Computed values

A15 Cr₃Pt, P = 10 GPa by r2SCAN => mean atomic volume 12.0 A^3/atom [measured: Cr3Pt (Pm-3n) at ambient pressure: volume = 13.03 Å³/atom (diffraction)]
CsPbInBr₅Cl (P1, No. 1), P = 3 GPa by PBEsol+D3 => electron effective mass 0.62 m_e